First-principles data

With r2SCAN+U, we obtain for Bi2Cr3O8 (P63mc) a ratio of bulk modulus to shear modulus of 1.88, a compressional wave velocity of 3.87 km/s, a transverse sound velocity of 2.16 km/s, a mean sound velocity vm of 2.41 km/s, a Debye temperature θD of 299 K and a minimum lattice thermal conductivity of 0.79 W/mK.
Calculations on EuCd2As2 (P-3m1) with r2SCAN+rVV10 yield a ratio of bulk modulus to shear modulus of 1.75, a compressional wave velocity of 3.77 km/s, a transverse sound velocity of 2.14 km/s, a mean sound velocity vm of 2.38 km/s, a Debye temperature θD of 244 K and a minimum lattice thermal conductivity of 0.53 W/mK.
Calculations on LaNiC2 (lanthanum nickel dicarbide) (Cc) with r2SCAN (remark: metallic, and in good metals electrons carry most of the heat) yield a ratio of bulk modulus to shear modulus of 1.93, a compressional wave velocity of 5.99 km/s, a transverse sound velocity of 3.32 km/s, a mean sound velocity vm of 3.70 km/s, a Debye temperature θD of 459 K and a minimum lattice thermal conductivity of 1.2 W/mK. In the lab, LaNiC2 (orthorhombic Amm2) shows a Debye temperature of 450 K (ceramic, calorimetric, specific heat).
Calculations on Y4TiIr5 (P4/mmm) with r2SCAN (remark: metallic, and in good metals electrons carry most of the heat) yield a ratio of bulk modulus to shear modulus of 2.60, a compressional wave velocity of 4.39 km/s, a transverse sound velocity of 2.21 km/s, a mean sound velocity vm of 2.48 km/s, a Debye temperature θD of 277 K and a minimum lattice thermal conductivity of 0.69 W/mK.
Calculations on C14H10Cl4Fe2N8 (P21/c) with r2SCAN+rVV10 yield a ratio of bulk modulus to shear modulus of 2.18, a compressional wave velocity of 3.96 km/s, a transverse sound velocity of 2.11 km/s, a mean sound velocity vm of 2.36 km/s, a Debye temperature θD of 315 K and a minimum lattice thermal conductivity of 0.91 W/mK.
With r2SCAN, we obtain for TiRh4Ga3 (P4/mmm) (remark: metallic, and in good metals electrons carry most of the heat) a ratio of bulk modulus to shear modulus of 3.25, a compressional wave velocity of 5.47 km/s, a transverse sound velocity of 2.56 km/s, a mean sound velocity vm of 2.88 km/s, a Debye temperature θD of 358 K and a minimum lattice thermal conductivity of 1.0 W/mK.
With r2SCAN, we obtain for TaO2 (tantalum(IV) oxide) (I41/a) a ratio of bulk modulus to shear modulus of 2.58, a compressional wave velocity of 6.31 km/s, a transverse sound velocity of 3.19 km/s, a mean sound velocity vm of 3.57 km/s, a Debye temperature θD of 469 K and a minimum lattice thermal conductivity of 1.4 W/mK.
Calculations on Mg3Pd12Bi (P4/mmm) with r2SCAN (remark: metallic, and in good metals electrons carry most of the heat) yield a ratio of bulk modulus to shear modulus of 3.38, a compressional wave velocity of 4.41 km/s, a transverse sound velocity of 2.03 km/s, a mean sound velocity vm of 2.29 km/s, a Debye temperature θD of 272 K and a minimum lattice thermal conductivity of 0.75 W/mK.
Calculations on Tb8CoGa3 (P63mc) with r2SCAN yield a ratio of bulk modulus to shear modulus of 1.95, a compressional wave velocity of 3.36 km/s, a transverse sound velocity of 1.85 km/s, a mean sound velocity vm of 2.06 km/s, a Debye temperature θD of 210 K and a minimum lattice thermal conductivity of 0.46 W/mK.
Calculations on ZrCu5Al7 (Imm2) with r2SCAN (remark: metallic, and in good metals electrons carry most of the heat) yield a ratio of bulk modulus to shear modulus of 1.56, a compressional wave velocity of 6.71 km/s, a transverse sound velocity of 3.95 km/s, a mean sound velocity vm of 4.38 km/s, a Debye temperature θD of 539 K and a minimum lattice thermal conductivity of 1.4 W/mK.
Calculations on CaMoN3 (C2/m) with r2SCAN yield a ratio of bulk modulus to shear modulus of 2.15, a compressional wave velocity of 6.59 km/s, a transverse sound velocity of 3.53 km/s, a mean sound velocity vm of 3.94 km/s, a Debye temperature θD of 487 K and a minimum lattice thermal conductivity of 1.3 W/mK.
Calculations on Cu3(PO4)F3 (R3) with r2SCAN yield a ratio of bulk modulus to shear modulus of 2.81, a compressional wave velocity of 4.23 km/s, a transverse sound velocity of 2.08 km/s, a mean sound velocity vm of 2.33 km/s, a Debye temperature θD of 286 K and a minimum lattice thermal conductivity of 0.79 W/mK.
With r2SCAN, we obtain for Sc5HfRh6 (Cmmm) (remark: metallic, and in good metals electrons carry most of the heat) a ratio of bulk modulus to shear modulus of 3.27, a compressional wave velocity of 5.10 km/s, a transverse sound velocity of 2.38 km/s, a mean sound velocity vm of 2.68 km/s, a Debye temperature θD of 312 K and a minimum lattice thermal conductivity of 0.84 W/mK.
Calculations on Sc2Zr8O19 (P-4m2) with r2SCAN yield a ratio of bulk modulus to shear modulus of 2.46, a compressional wave velocity of 7.49 km/s, a transverse sound velocity of 3.85 km/s, a mean sound velocity vm of 4.31 km/s, a Debye temperature θD of 571 K and a minimum lattice thermal conductivity of 1.7 W/mK.
With r2SCAN, we obtain for InGaRhS4 (Imma) (remark: metallic, and in good metals electrons carry most of the heat) a ratio of bulk modulus to shear modulus of 2.41, a compressional wave velocity of 4.95 km/s, a transverse sound velocity of 2.56 km/s, a mean sound velocity vm of 2.86 km/s, a Debye temperature θD of 315 K and a minimum lattice thermal conductivity of 0.77 W/mK.
Calculations on Cu2MnTi3S8 (R-3m) with r2SCAN (remark: metallic, and in good metals electrons carry most of the heat) yield a ratio of bulk modulus to shear modulus of 2.38, a compressional wave velocity of 6.02 km/s, a transverse sound velocity of 3.12 km/s, a mean sound velocity vm of 3.50 km/s, a Debye temperature θD of 398 K and a minimum lattice thermal conductivity of 1.0 W/mK.